Calculated properties

Nb$_2$Zn$_3$Al (#166) / r2SCAN / r2SCAN electron-phonon resistivity at room temperature in the lowest-resistivity direction, including any SOC correction 32.03 micro-ohm cm
Ag$_2$CdSiS$_4$ (#31) / r2SCAN+rVV10 / crystallographic density D$_x$ 4.60 g cm⁻³ / E$_{compound}$ − E$_{competing}$ phases -8 meV/atom / cohesive energy E$_c$ 3.65 eV atom⁻¹
SrMgZnSn$_2$ (#129) / the bands' velocities (r2SCAN, with PBEsol's spin-orbit correction) / bare plasma frequency from the r2SCAN functional, after any correction for spin-orbit effects 4.23 eV
Ga$_3$AlN$_4$ (#6) / r2SCAN, Reuss's bound at 300 K / B$_R$ (300 K, r2SCAN) 194.8 GPa
Cu$_7$Zn$_9$(321) surface (#221) / r2SCAN / E$_{surf}$ 1.38 J/m²
Y$_4$GaGe$_3$ (#25) / r2SCAN / magnetization M 0.00 μ_B/atom
Sc4Mg3Al (P4/mmm) / r2SCAN (remark: the magnetic order is undecided) / largest atom-resolved magnetic moment 0.20 μ_B / magnetisation μ$_{0M}$ 0.05 T / abs((N_↑ − N_↓)/(N_↑ + N_↓)) at E$_F$ 16 % / min(E$_{non}$-FM) − E$_{FM}$ 0.0 meV per magnetic atom
Hf2Se (P63/mmc) / r2SCAN / K$_0$ 124 GPa
3R-ZrCl2 (R3m) / phonons at Γ and the response to a field (r2SCAN+rVV10) / static dielectric constant ε$_s$ (AMSET input) 9.3 / effective polar phonon energy 39 meV
Co$_5$Al$_4$Ge (#123) / r2SCAN (remark: the magnetic order is undecided) / magnetization M 0.00 μ_B/atom
Fe$_2$Rh$_5$Si (#55) / r2SCAN / volume 13.3 Å³ per atom
Li$_9$SrAl$_3$ (#12) / r2SCAN / magnetization M 0.00 μ_B/atom
Ti$_4$Zn$_3$Al (#47) / r2SCAN / largest atom-resolved magnetic moment 0.81 μ_B / magnetisation μ$_{0M}$ 0.00 T / abs((N_↑ − N_↓)/(N_↑ + N_↓)) at E$_F$ 0.00 % / min(E$_{non}$-FM) − E$_{FM}$ -7 meV per magnetic atom
α-MgPd$_3$ (#139) / r2SCAN / volume 15.2 Å³ per atom
La$_6$N$_5$ (#12) / r2SCAN / rigidity modulus 54 GPa / modulus of elasticity in tension 134 GPa
Zn$_5$TeSe$_4$(100) surface (#119) / r2SCAN+rVV10 / E$_{surf}$ 0.51 J/m²
hafnium sulfate (#62) / r2SCAN+rVV10, averaged at 300 K / ⟨m$_h$*⟩ 7.00 mₑ
Ca$_4$Sb$_2$O$_9$ (#165) / r2SCAN / magnetization M 0.00 μ_B/atom
YRhGa (Pnma) / r2SCAN / formation energy per atom -0.94 eV atom⁻¹
CsK$_2$Ho(PO$_4$)$_2$ (#164) / HSE06, on the structure from r2SCAN, of the electrons alone, at long wavelengths / index of refraction calculated with HSE06 1.617 / HSE06 birefringence 0.017
orthorhombic YVO$_3$ / HSEsol, of the electrons alone, at long wavelengths / n 2.191 / optical birefringence 0.057
Ga$_2$GeS (#122) / r2SCAN's bands fitted to HSE06's (with spin-orbit coupling) / band-gap energy of the bands employed, from HSE06 with spin-orbit coupling (SOC) 1.63 eV
Hg3TeS2 (Fdd2) / r2SCAN+rVV10 / magnetization M 0.00 μ_B/atom
beryllium arsenide (#164) / r2SCANh / crystallographic density D$_x$ 4.29 g cm⁻³ / E$_{compound}$ − E$_{competing}$ phases 191 meV/atom
MgHgZn2S4 (I-42m), temperature: 300, mass of: Hg, mass: 112.4 / Boltzmann equation in r2SCAN, with Hg's mass set to 112.4 / share of κ$_{lat}$ due to interband phonon tunnelling at room temperature (r2SCAN, Boltzmann equation, mass substitution on one element) 2.93 % / four-phonon scattering fraction for heat-carrying modes at room temperature from the Boltzmann transport equation with r2SCAN and an altered atomic mass for one element 23.0 % / phonon mean free path at 50% cumulative lattice thermal conductivity at room temperature (BTE, r2SCAN, one element's mass changed) 140.9 nm / lattice thermal conductivity along the a axis at room temperature from the Boltzmann transport equation in r2SCAN with the atomic mass of one element changed 4.91 W/(m K) / κ$_l$,b (300 K, BTE, r2SCAN, mass substitution on one element) 4.91 W/(m K) / κ$_L$ along c at room temperature (r2SCAN BTE, mass of one atomic species changed) 3.85 W/(m K)
MgHgSe$_2$ (#122) / r2SCANh / volume 27.6 Å³ per atom
smithsonite (ZnCO3) (R-3c) / r2SCAN+rVV10 / maximum phonon frequency ω$_{max}$ at the Gamma point (no NAC) 1420 cm-1 / phonon frequency ω of the strongest Raman-active mode with 120 < ω < 400 cm⁻¹ 313 cm-1 / Raman scattering efficiency of the strongest peak in the 120–400 cm⁻¹ range 38.1 10⁻⁹ per cm and steradian / peak area of the strongest Raman mode in the 120–400 cm⁻¹ region normalized to the area of the entire spectrum 28 % / Raman efficiency summed over all non-longitudinal modes between 120 and 400 cm⁻¹ 48.4 10⁻⁹ per cm and steradian; vs measured: highest zone-centre phonon = 1408 cm⁻¹ (powder, Raman)
YZrPd$_6$ (#123) / r2SCAN / volume 16.5 Å³ per atom
Zn2Sn2As3P (C2), (11-1) surface / r2SCAN+rVV10 / E$_{surf}$ 0.83 J/m²
Zn$_5$OS$_4$ (#119), temperature: 300 / HSE06 / component of the lattice thermal conductivity tensor along c at room temperature (DFT-HSE06, BTE) 12.58 W/(m K)
Ag$_2$GeS$_3$ (#36) / r2SCAN / magnetization M 0.00 μ_B/atom
AgZnGaTe$_3$ (#81) / DD-r2SCANH with spin-orbit coupling / DD-r2SCANH minimum direct gap minus fundamental gap 0.00 eV